Mo3Pd [Pm-3n, cubic] | r2SCAN meta-GGA | Poisson's ratio (Hill): 0.355 | polycrystalline longitudinal elastic wave velocity vl: 5.926 km s⁻¹ | aggregate shear-wave velocity VS: 2.810 km s⁻¹ | θD from elastic constants: 378.6 K
TiAu [Pm-3m, cubic], on the lattice of WAu | DFT (PBEsol) | avg. NN distance rNN: 2.770 Å | mean bond length between the Ti site and its 8 nearest neighbours: 2.770 Å
Y3SiN [Cmcm, orthorhombic], -1% biaxial strain in the (001) plane | DFT (PBEsol) | volume: 19.9 Å³/atom
Hf3SnS7Se [P3m1, trigonal] | HSE06+D3(BJ) | calculated band-gap energy: 1.15 eV
GaS [R-3m, rhombohedral], at 4 GPa | r2SCAN+D3(BJ) | volume: 19.7 Å³/atom; vs measured: GaS (P63/mmc) at ambient pressure: volume = 21.57 Å³/atom (diffraction)
Li2CdSnS4 [I-42m, tetragonal] | DFT (PBEsol) | elastic stiffness constant C13: 32.34 GPa | elastic stiffness constant C33: 45.77 GPa | elastic stiffness constant C44: 19.98 GPa | Poisson's ratio (Hill): 0.328 | polycrystalline longitudinal elastic wave velocity vl: 4.217 km s⁻¹ | aggregate shear-wave velocity VS: 2.134 km s⁻¹
Ta6IrRh [Pm-3] | r2SCAN meta-GGA | volume: 17.0 Å³/atom
MoNiB2 [Pnma, orthorhombic] | r2SCAN meta-GGA | density of states within about 0.4 eV of the Fermi energy: 0.268 states/eV per atom
thiourea (CH4N2S) phase VI [Pnma], at 2 GPa | HSE06+D3 | calculated smallest direct gap: 4.427 eV | directionally averaged hole effective mass (harmonic mean): 1.712 m0
SrPtGe2 [R-3m, rhombohedral] | DFT (PBEsol) | volume: 21.2 Å³/atom
Fe2Te3 [R-3] | BEEF-vdW | density of states within about 0.2 eV of the Fermi energy: 0.987 states/eV per atom | spin polarization near EF: -27.98 % | maximum atom-resolved spin moment: 2.529 μB
V2MoTe6 [C2/m, monoclinic] | r2SCAN+D3(BJ) | calculated band-gap energy: 0.00 eV
Ti3Co5 [Cmmm, orthorhombic], -0.5% uniaxial strain along [001] | DFT (PBEsol) | net magnetic moment μ: 0.07 μB/atom
MnCo2Mg3 [P4/mmm, tetragonal] | HSE06 hybrid DFT | calculated band-gap energy: 0.00 eV
Ga7N2P5 [I-4m2, tetragonal] | PET-OMat-S (machine-learned potential) | lowest ω_opt(Γ) (< 0 if imaginary): 61.10 cm-1
VRe [Imma, orthorhombic] | r2SCAN meta-GGA | volume: 13.8 Å³/atom
Cu6Sn [R-3m, rhombohedral], +2.25% biaxial strain in the (10-10) plane | HSE06 hybrid DFT | density of states within about 0.2 eV of the Fermi energy: 0.224 states/eV per atom
SrPbHf2O6 [Imm2, orthorhombic] | r2SCAN meta-GGA | cell length a: 5.791 Å | b-axis length: 8.128 Å | unit cell dimension c: 5.821 Å | volumetric mass density: 9.063 g/cm^3 | avg. NN distance rNN: 2.169 Å
C6H16CoN10O8 [P-1, triclinic], +3.6% biaxial strain in the (001) plane | HSE06+D3 | cell length a: 6.279 Å | b-axis length: 6.687 Å | unit cell dimension c: 9.269 Å | volumetric mass density: 1.873 g/cm^3 | avg. NN distance rNN: 1.148 Å | min. O–1NN distance: 0.973 Å
Mn2PtIn [F-43m, cubic], on the lattice of Mn2CoIn | DFT-LDA | density of states within about 0.2 eV of the Fermi energy: 0.893 states/eV per atom | mean Fermi velocity ⟨vF⟩: 2.005 10⁵ m/s | spin polarization near EF: -28.22 % | maximum atom-resolved spin moment: 2.984 μB
WMo3Se3Te5 [P3m1, trigonal], -3% biaxial strain in the (0001) plane | HSE03 | calculated smallest direct gap: 1.288 eV
NiVO4 [Imma, orthorhombic], +2.4% biaxial strain in the (001) plane, other dimensions held | HSE06 hybrid DFT | maximum atom-resolved spin moment: 0.984 μB
HgZn3S2Se2 [R3m, rhombohedral], +2% biaxial strain in the (0001) plane, other dimensions held | Stillinger-Weber (force field) | ΔE vs. the undeformed cell: 8.863 meV per atom | avg. in-plane stress (+ = tension): 3.115 GPa
rosiaite-type NiSb2O6 [P-31m, trigonal] | PET-OMat-S (machine-learned potential) (remark: without LO-TO splitting) | maximum zone-center phonon frequency (no LO-TO splitting): 627 cm-1
C11b MoGe2, +3% uniaxial strain along [100], other dimensions held | vdW-DF-cx | density of states within about 0.2 eV of the Fermi energy: 0.257 states/eV per atom | mean Fermi velocity ⟨vF⟩: 3.749 10⁵ m/s | ΔE vs. the undeformed cell: 12.77 meV per atom | σ (uniaxial, tension positive): 8.764 GPa
NiPdGe2 [P2_1/m, monoclinic] | PET-OMat-S (machine-learned potential) | ΔHf: -0.28 eV atom⁻¹
Cs2KSnOF5 [I4mm, tetragonal], -1.6% uniaxial strain along [110] | r2SCAN meta-GGA | volume: 19.5 Å³/atom
GaAlSe3 [Cmc2_1, orthorhombic], +1% uniaxial strain along [001] | BEEF-vdW (remark: doubtful: it relaxed to a cell whose proportions differ from the given one's by over 8%) | directionally averaged hole effective mass (harmonic mean): 0.740 m0 | ΔE vs. the undeformed cell: -0.075 meV per atom | σ (uniaxial, tension positive): 0.703 GPa
SrNiCuAu [Pm], +1% biaxial strain in the (100) plane | DFT-LDA | volume: 19.8 Å³/atom
GeBiSbSe4 [Pm, monoclinic], Pm order with 56% unlike pairs | PET-OMat-S (machine-learned potential) (remark: doubtful: it includes the strain energy of another functional's geometry) | energy relative to the Pm ordering with 67% unlike pairs: -1.609 meV per atom
VNi3 [P6_3/mmc, hexagonal], on the lattice of VCu3 | OFR2 | net magnetic moment μ: 0.00 μB/atom
Ni3AuSn2 [P63/mmc] | DFT (PBEsol) | ΔHf: -0.22 eV atom⁻¹